Calculations on Li2GaF5 in P4/mmm with r²SCAN+SOC yield a mean atomic volume of 13 Å3/atom.
With DFT (LDA), we obtain for TaPt in No. 123 a mean atomic volume of 16 Å3/atom.
Calculations on ScPbO₂Cl in No. 107 with DFT-HSE06 yield a mean atomic volume of 18 Å3/atom.
Calculations on GaAlAs₂ in No. 166 with DFT-PBEsol yield a mean atomic volume of 18 Å3/atom.
With DFT-r2SCAN, we obtain for NiCo2In3 in P4/mmm (remark: doubtful) a mean atomic volume of 15 Å3/atom.
Calculations on ZrTiSi in No. 139 with DFT-PBEsol yield a mean atomic volume of 17 Å3/atom.
Calculations on LaLuPt₂ in No. 38 with r²SCAN+SOC yield a mean atomic volume of 23 Å3/atom.
With DFT-PBEsol, we obtain for InO (indium monoxide) in No. 139 ((001) biaxial strain, ε = +2%) a mean atomic volume of 19 Å3/atom.
In experiments on unstrained P (Cmce), the volume is 19.03 Å³/atom (293 K, diffraction). With DFT (LDA), we obtain for P in Amm2 (-1% biaxial strain in the (001) plane) a mean atomic volume of 19 Å3/atom.
Calculations on Zr₄SiGe in No. 97 with DFT-r2SCAN yield a mean atomic volume of 20 Å3/atom.
Calculations on HfTiNi₆ in No. 65 with SOGGA yield a mean atomic volume of 12 Å3/atom.
With DFT-r2SCAN, we obtain for TaNb₂N₃ in No. 8 a mean atomic volume of 11 Å3/atom.